According to HSE06@PBE, LiBiTeO₆ (space group Imma, no. 74) has a calculated smallest direct gap of 1.711 eV.
According to HSE06@PBE, ordered AlP₀.₇₅As₀.₂₅ (space group Pm, no. 6) has a calculated smallest direct gap of 2.549 eV.
At the PBE0@PBE level, ordered Ga₀.₇₅Al₀.₂₅N (space group P-43m, no. 215) (-1% biaxial strain in the (001) plane) shows a calculated smallest direct gap of 4.362 eV. Experiment gives Ga0.75Al0.25N (alloy, P63mc) a band gap of 3.95 eV (film, 106 nm, 300 K, spectroscopic ellipsometry).
At the GW (G₀W₀@PBE) level, sphalerite (ZnS) shows a calculated smallest direct gap of 3.365 eV. As measured, ZnS (F-43m) has a band gap of 3.6 eV (sphalerite, at Γ).